| Compound | Space group | experiment | Theory | Result |
|---|---|---|---|---|
| HfNb6N7 | #166 | - | PET-OMat-S (machine-learned potential) | B0 267 GPa |
| ordered Ba0.5Sr0.5TiO3 | #99 | Ba0.5Sr0.5TiO3 (alloy, Pm-3m): smallest direct gap 3.96 eV (film, optical transmittance) | PBE+U | computed smallest direct gap 2.611 eV |